First-principles data

| Crystal | Theory | Atomic volume [Å3/atom] | observed |
|---|---|---|---|
| pyrite-type osmium diselenide | rVV10 | 19 | volume 17.52 Å³/atom (diffraction) |
| hexagonal sodium antimonide | BLYP | 31 | volume 29.48 Å³/atom (diffraction) |